Relaxed structures from a DFT study of Re on Al's site in MgAl2O4 (Fd-3m)

They can include metastable forms and reference structures, such as a clean host or a free molecule. Learned potentials proposed many of the starting structures, and made any amorphous part.

A periodic cell (Al23Mg12O48Re, charge +3, net moment 1 μB), relaxed in DD-RSH-CAM with forces of up to 0.37 eV/Å left:
84
Lattice="-8.0847 -4.0424 4.0424 -4.0424 4.0424 8.0847 -4.0424 8.0847 -4.0424" pbc="T T T"
Al -4.042 6.145 -1.938
O -5.916 6.18 -1.904
O -9.989 3.963 -0.097
O -4.143 6.174 -0.094
O -5.94 7.964 -0.11
Al -2.02 2.012 0.025
Al -8.061 4.049 -0.02
Al -6.062 6.064 0
O -3.916 1.907 0.119
O -6.183 4.163 0.11
O -7.98 5.953 0.094
Mg -7.027 9.152 0.949
Mg -7.051 1 1.013
Mg -11.129 5.094 1.012
O -3.914 0.108 1.901
O -10.234 1.852 1.854
O -2.131 1.905 1.916
O -7.992 4.146 1.896
O -6.207 5.947 1.903
Al -8.081 5.983 1.938
Al -2.026 0.018 2.019
Al -4.04 2.021 2.021
Al -6.055 4.025 2.023
O -8.206 -0.098 2.127
Al -10.033 -0.007 2.145
O -5.949 2.137 2.126
O -12.216 3.939 2.146
O -4.166 3.934 2.141
O -8.173 7.971 2.125
O -9.974 6.233 2.188
Mg -5.053 -1.001 2.996
Mg -9.079 2.991 3.03
Mg -4.972 6.993 2.953
O -8.203 -1.889 3.92
O -4.164 2.136 3.923
O -5.955 3.924 3.929
O -8.177 6.168 3.923
O -9.99 -0.1 3.954
Al -8.083 0 4.042
Al -6.061 2.031 4.017
Al -4.04 4.041 4.039
Al -10.181 5.932 4.041
O -9.897 8.052 4.012
Re -8.083 8.085 4.042
O -6.175 0.1 4.13
Al -12.146 4.035 4.062
O -10.219 4.121 4.139
O -12.016 5.953 4.15
O -6.269 8.117 4.072
O -7.962 1.889 4.164
O -7.988 10.002 4.161
Mg -11.113 1.001 5.088
Mg -7.027 5.004 5.1
Mg -11.193 9.177 5.132
Al -6.132 0.007 5.939
O -12.005 4.168 5.946
O -10.203 5.953 5.904
O -7.959 0.098 5.957
O -6.159 1.864 5.952
O -3.932 4.167 5.952
O -7.992 8.199 5.96
Al -8.093 2.021 6.069
Al -10.092 4.019 6.077
Al -12.125 6.064 6.063
O -9.991 2.132 6.184
O -8.19 3.918 6.174
O -14.047 6.174 6.223
O -5.964 6.22 6.175
O -12.245 7.959 6.18
Mg -5.096 3.081 7.027
Mg -9.114 -1 7.072
Mg -9.139 7.017 7.135
O -8.197 2.135 7.965
O -9.985 3.936 7.961
O -12.234 6.174 7.977
Al -10.104 2.021 8.084
Al -8.083 4.044 8.088
Al -14.069 6.195 8.086
O -10.223 0.107 8.208
O -12.011 1.908 8.203
O -6.168 4.161 8.198
O -10.216 1.91 9.985
Al -10.116 0.024 10.092
Al -12.115 2.022 10.1

A periodic cell (Al23Mg12O48Re, charge +2, net moment 2 μB), relaxed in DD-RSH-CAM with forces of up to 0.40 eV/Å left:
84
Lattice="-8.0847 -4.0424 4.0424 -4.0424 4.0424 8.0847 -4.0424 8.0847 -4.0424" pbc="T T T"
Al -4.032 6.15 -1.961
O -5.923 6.181 -1.912
O -9.978 3.95 -0.105
O -4.151 6.181 -0.102
O -5.949 7.963 -0.113
Al -2.024 2.02 0.01
Al -8.063 4.042 -0.019
Al -6.061 6.063 0
O -3.922 1.908 0.114
O -6.174 4.163 0.112
O -7.972 5.946 0.1
Mg -7.052 1.008 1.01
Mg -11.127 5.074 0.998
Mg -7.032 9.141 0.963
O -3.921 0.11 1.903
O -10.223 1.882 1.902
O -2.137 1.909 1.909
O -7.978 4.134 1.895
O -6.2 5.946 1.912
Al -2.027 0.015 2.017
Al -4.04 2.021 2.021
Al -6.053 4.027 2.025
Al -8.091 5.976 1.958
O -8.188 -0.101 2.133
Al -10.027 0.01 2.097
O -5.944 2.133 2.133
O -4.16 3.932 2.139
O -12.23 3.95 2.147
O -9.984 6.204 2.141
O -8.167 7.954 2.132
Mg -5.051 -1.007 3.01
Mg -9.081 3.01 3.044
Mg -5.002 7.028 2.991
O -8.207 -1.896 3.918
O -9.992 -0.101 3.936
O -4.158 2.134 3.928
O -5.949 3.921 3.932
O -8.219 6.112 3.906
Al -8.082 0 4.042
Al -6.056 2.023 4.032
Al -4.038 4.042 4.04
Al -10.167 5.975 4.034
O -9.992 7.954 3.958
Re -8.08 8.091 4.044
O -6.173 0.101 4.148
Al -12.144 4.042 4.061
O -10.23 4.133 4.147
O -6.171 8.214 4.127
O -7.958 1.896 4.167
O -12.025 5.946 4.153
O -7.948 10.062 4.177
Mg -11.115 1.007 5.073
Mg -7.045 5.015 5.08
Mg -11.162 9.141 5.093
O -10.212 5.946 5.924
Al -6.138 -0.009 5.987
O -7.977 0.101 5.952
O -6.161 1.868 5.963
O -12.012 4.163 5.951
O -3.93 4.165 5.95
O -7.998 8.214 5.954
Al -8.093 2.022 6.069
Al -10.1 4.027 6.072
Al -12.125 6.063 6.063
O -9.992 2.133 6.181
O -8.193 3.921 6.176
O -14.037 6.181 6.202
O -5.962 6.217 6.163
O -12.238 7.963 6.176
Mg -5.079 3.071 7.046
Mg -9.115 -1.008 7.074
Mg -9.134 7.028 7.123
O -8.197 2.134 7.967
O -9.986 3.932 7.965
O -12.227 6.181 7.974
Al -10.104 2.021 8.084
Al -8.085 4.042 8.086
Al -14.085 6.15 8.093
O -10.222 0.11 8.204
O -12.01 1.908 8.203
O -6.175 4.165 8.194
O -10.216 1.909 9.988
Al -10.108 0.015 10.097
Al -12.115 2.02 10.101

A periodic cell (Al23Mg12O48Re, charge +1, net moment 3 μB), relaxed in DD-RSH-CAM with forces of up to 0.10 eV/Å left:
84
Lattice="-8.0847 -4.0424 4.0424 -4.0424 4.0424 8.0847 -4.0424 8.0847 -4.0424" pbc="T T T"
Al -4.018 6.124 -1.959
O -5.925 6.171 -1.913
O -9.972 3.943 -0.114
O -4.155 6.189 -0.089
O -5.955 7.962 -0.115
Al -2.021 2.021 0.004
Al -8.063 4.043 -0.02
Al -6.061 6.064 0
O -3.923 1.906 0.116
O -6.168 4.165 0.115
O -7.968 5.938 0.088
Mg -7.058 1.01 1.014
Mg -11.133 5.045 0.992
Mg -7.055 9.117 0.978
O -3.924 0.11 1.905
O -10.202 1.923 1.923
O -2.137 1.905 1.908
O -7.969 4.141 1.889
O -6.198 5.956 1.913
Al -2.025 0.004 2.019
Al -4.04 2.021 2.021
Al -6.056 4.038 2.023
Al -8.105 6.003 1.958
O -8.229 7.936 2.048
O -8.182 -0.106 2.146
Al -10.045 0.023 2.08
O -5.944 2.137 2.134
O -4.156 3.933 2.137
O -10.005 6.162 2.119
O -12.239 3.943 2.152
Mg -5.055 -1.01 3.018
Mg -5.018 7.052 3.015
Mg -9.075 3.04 3.05
O -8.204 -1.909 3.921
O -9.979 -0.106 3.943
O -4.158 2.136 3.926
O -5.947 3.926 3.93
O -8.231 6.091 3.894
O -10.077 7.936 3.896
Al -8.083 0 4.042
Al -6.06 2.022 4.038
Al -4.039 4.042 4.04
Al -10.166 6.003 4.02
Re -8.082 8.086 4.043
O -6.186 0.106 4.141
Al -12.145 4.042 4.062
O -7.961 1.909 4.164
O -10.235 4.141 4.156
O -12.037 5.938 4.156
O -6.087 8.233 4.188
O -7.935 10.079 4.19
Mg -11.111 1.01 5.066
Mg -7.052 5.025 5.073
Mg -11.147 9.117 5.07
O -7.984 0.106 5.939
O -3.928 4.159 5.949
O -10.212 5.956 5.927
Al -6.121 -0.022 6.004
O -6.169 1.884 5.956
O -12.01 4.165 5.957
O -7.936 8.233 6.037
Al -8.087 2.022 6.065
Al -10.101 4.038 6.069
Al -12.125 6.063 6.063
O -9.991 2.137 6.181
O -8.195 3.926 6.177
O -14.038 6.171 6.2
O -5.954 6.201 6.171
O -12.24 7.962 6.17
Mg -9.107 -1.01 7.07
Mg -5.071 3.06 7.054
Mg -9.11 7.052 7.106
O -8.199 2.136 7.967
O -9.988 3.933 7.968
O -12.213 6.19 7.97
Al -10.104 2.021 8.084
Al -8.085 4.042 8.086
Al -14.084 6.124 8.107
O -10.22 0.11 8.201
O -12.009 1.906 8.202
O -6.176 4.159 8.197
O -10.217 1.905 9.988
Al -10.106 0.004 10.1
Al -12.12 2.021 10.104

A periodic cell (Al23Mg12O48Re, net moment 2 μB), relaxed in DD-RSH-CAM with forces of up to 0.16 eV/Å left:
84
Lattice="-8.0847 -4.0424 4.0424 -4.0424 4.0424 8.0847 -4.0424 8.0847 -4.0424" pbc="T T T"
Al -4.003 6.123 -1.968
O -5.934 6.179 -1.913
O -9.955 3.955 -0.124
O -4.163 6.201 -0.079
O -5.967 7.964 -0.11
Al -2.02 2.021 -0.002
Al -8.055 4.043 -0.027
Al -6.062 6.064 0
O -3.924 1.906 0.113
O -6.156 4.163 0.109
O -7.96 5.927 0.078
Mg -7.069 1.014 1.013
Mg -11.144 5.019 0.981
Mg -7.071 9.103 1.001
O -3.929 0.112 1.906
O -2.139 1.905 1.907
O -7.958 4.131 1.873
O -6.189 5.949 1.913
Al -2.024 0 2.023
O -10.172 1.942 1.954
Al -4.04 2.021 2.021
Al -6.057 4.043 2.019
Al -8.12 6.004 1.967
O -8.242 7.893 2
Al -10.06 0.035 2.061
O -5.941 2.137 2.135
O -4.152 3.931 2.136
O -10.036 6.142 2.088
O -8.175 -0.111 2.153
O -12.249 3.954 2.169
Mg -5.054 -1.013 3.029
Mg -5.042 7.067 3.033
Mg -9.064 3.065 3.061
O -8.206 -1.917 3.919
O -9.973 -0.111 3.947
O -4.156 2.137 3.928
O -5.947 3.928 3.93
O -8.279 6.012 3.851
O -10.135 7.888 3.882
Al -8.083 0 4.042
Al -6.06 2.021 4.043
Al -4.041 4.042 4.043
Al -10.161 6.004 4.005
Re -8.083 8.085 4.042
O -6.193 0.111 4.138
Al -12.152 4.042 4.069
O -7.959 1.917 4.166
O -10.253 4.13 4.166
O -12.05 5.925 4.164
O -6.03 8.282 4.203
O -7.887 10.157 4.233
Mg -7.075 5.059 5.05
Mg -11.112 1.013 5.055
Mg -11.124 9.103 5.052
O -7.989 0.112 5.931
O -3.928 4.156 5.95
O -10.213 5.948 5.936
Al -6.105 -0.035 6.023
O -6.169 1.886 5.956
O -12.016 4.162 5.969
Al -8.082 2.021 6.064
Al -10.107 4.043 6.068
Al -12.125 6.064 6.063
O -7.923 8.277 6.084
O -9.99 2.137 6.183
O -8.195 3.929 6.177
O -14.037 6.179 6.191
O -5.954 6.198 6.171
O -12.234 7.965 6.158
Mg -9.096 -1.013 7.071
Mg -5.048 3.026 7.077
Mg -9.094 7.066 7.083
O -8.197 2.138 7.968
O -9.988 3.931 7.972
O -12.201 6.203 7.962
Al -10.104 2.021 8.085
Al -8.082 4.043 8.084
Al -14.09 6.123 8.122
O -10.219 0.112 8.197
O -12.011 1.905 8.201
O -6.175 4.156 8.196
O -10.217 1.905 9.986
Al -10.101 0 10.101
Al -12.126 2.021 10.105

A periodic cell (Al23Mg12O48Re, charge -1, net moment 1 μB), relaxed in DD-RSH-CAM:
84
Lattice="-8.0847 -4.0424 4.0424 -4.0424 4.0424 8.0847 -4.0424 8.0847 -4.0424" pbc="T T T"
Al -4.004 6.126 -1.98
O -5.949 6.193 -1.91
O -9.941 3.972 -0.146
O -4.179 6.217 -0.072
O -5.992 7.975 -0.099
Al -2.028 2.025 -0.011
Al -8.051 4.047 -0.045
Al -6.069 6.069 -0.004
O -3.933 1.911 0.103
O -6.147 4.162 0.091
O -7.957 5.919 0.062
Mg -7.087 1.024 1.004
Mg -11.165 4.982 0.963
Mg -7.108 9.09 1.047
O -7.949 4.124 1.848
O -3.94 0.119 1.902
O -2.151 1.911 1.903
O -6.189 5.945 1.901
O -8.306 7.86 1.932
Al -2.033 0.003 2.031
O -10.154 1.986 1.973
Al -4.048 2.026 2.017
Al -6.063 4.049 2.003
Al -8.135 6.011 1.97
Al -10.065 0.071 2.063
O -5.945 2.14 2.13
O -4.156 3.932 2.132
O -10.069 6.105 2.058
O -8.173 -0.108 2.16
O -12.274 3.972 2.187
Mg -5.056 -1.015 3.035
Mg -9.06 3.109 3.067
Mg -5.097 7.089 3.053
O -8.316 5.948 3.812
O -10.196 7.86 3.822
O -8.216 -1.925 3.911
O -4.164 2.14 3.929
O -5.954 3.936 3.923
O -9.968 -0.108 3.954
Al -8.091 0.005 4.036
Al -6.07 2.026 4.043
Al -4.051 4.047 4.04
Al -10.158 6.011 3.992
Re -8.093 8.095 4.034
O -6.215 0.116 4.118
Al -12.173 4.047 4.077
O -7.967 1.934 4.161
O -10.279 4.124 4.178
O -12.065 5.919 4.17
O -5.99 8.319 4.248
O -7.863 10.241 4.264
Mg -11.123 1.024 5.041
Mg -7.096 5.08 5.032
Mg -11.081 9.09 5.02
O -8.01 0.116 5.912
O -6.181 1.896 5.946
O -3.935 4.158 5.942
O -10.226 5.945 5.938
Al -6.119 -0.064 6.008
O -12.036 4.162 5.981
Al -8.085 2.026 6.058
Al -10.125 4.049 6.065
Al -12.132 6.069 6.059
O -12.226 7.975 6.136
O -7.879 8.319 6.138
O -9.998 2.14 6.182
O -8.204 3.936 6.174
O -14.038 6.193 6.178
O -5.96 6.199 6.168
Mg -9.074 7.089 7.031
Mg -9.093 -1.015 7.071
Mg -5.044 3.013 7.084
O -12.2 6.217 7.948
O -8.198 2.14 7.964
O -9.996 3.932 7.972
Al -10.111 2.026 8.08
Al -8.087 4.047 8.077
Al -14.108 6.126 8.123
O -10.226 0.119 8.188
O -12.024 1.911 8.195
O -6.185 4.159 8.193
O -10.225 1.911 9.977
Al -10.097 0.003 10.094
Al -12.139 2.025 10.1

A periodic cell (Al23Mg12O48Re, charge -2), relaxed in DD-RSH-CAM with forces of up to 0.14 eV/Å left:
84
Lattice="-8.0847 -4.0424 4.0424 -4.0424 4.0424 8.0847 -4.0424 8.0847 -4.0424" pbc="T T T"
Al -3.996 6.131 -1.96
Al -6.076 8.091 -1.988
O -5.948 6.216 -1.876
O -9.895 3.988 -0.159
Al -8.025 4.055 -0.055
O -6.003 7.986 -0.059
Al -2.028 2.007 -0.018
Al -6.067 6.083 0.013
O -4.175 6.229 -0.046
O -3.931 1.903 0.101
O -6.124 4.164 0.101
O -7.94 5.905 0.053
Mg -11.188 4.917 0.94
Mg -7.09 1.015 1.011
Mg -7.135 9.082 1.138
O -8.381 7.813 1.831
O -3.942 0.118 1.908
O -2.151 1.907 1.907
O -7.935 4.13 1.854
O -6.185 5.949 1.909
Al -10.083 0.072 2.044
O -10.124 1.991 2.003
Al -4.046 2.02 2.024
Al -6.057 4.056 2.005
O -10.088 6.035 2.04
Al -8.156 6.016 1.964
O -5.944 2.139 2.128
O -4.149 3.926 2.137
O -8.178 -0.128 2.153
O -12.286 3.988 2.233
Mg -5.05 -1.021 3.055
Mg -9.061 3.131 3.067
Mg -5.119 7.108 3.07
O -10.298 7.813 3.746
O -8.322 6.004 3.805
O -8.224 -1.947 3.904
O -9.975 -0.128 3.95
O -4.168 2.134 3.94
O -5.961 3.94 3.917
Al -8.109 0 4.018
Al -6.087 2.024 4.032
Al -10.163 6.015 3.972
Re -8.152 8.21 3.977
O -6.25 0.114 4.086
O -7.99 1.937 4.138
Al -4.051 4.035 4.051
Al -12.183 4.055 4.103
O -10.274 4.13 4.193
O -12.075 5.905 4.188
O -5.97 8.348 4.265
O -7.795 10.371 4.332
Mg -11.117 1.015 5.038
Mg -7.113 5.097 5.015
Mg -10.988 9.082 4.993
O -8.041 0.115 5.878
O -6.228 1.905 5.9
O -3.931 4.138 5.946
O -10.219 5.949 5.943
Al -6.136 -0.071 5.991
Al -8.096 2.024 6.041
O -12.027 4.164 6.004
Al -10.123 4.056 6.071
Al -12.115 6.083 6.061
O -12.187 7.986 6.125
Al -14.115 8.09 6.052
O -10 2.138 6.184
O -8.211 3.94 6.167
O -14.004 6.216 6.18
O -5.967 6.186 6.16
O -7.862 8.349 6.159
Mg -9.058 7.108 7.009
Mg -9.072 -1.021 7.078
Mg -5.031 2.895 7.097
O -8.187 2.134 7.96
O -9.991 3.926 7.979
O -12.174 6.229 7.953
Al -10.103 2.02 8.082
Al -8.076 4.034 8.077
Al -14.088 6.131 8.132
O -10.219 0.118 8.186
O -12.026 1.903 8.196
O -6.182 4.138 8.196
O -10.22 1.907 9.976
Al -12.146 2.007 10.1
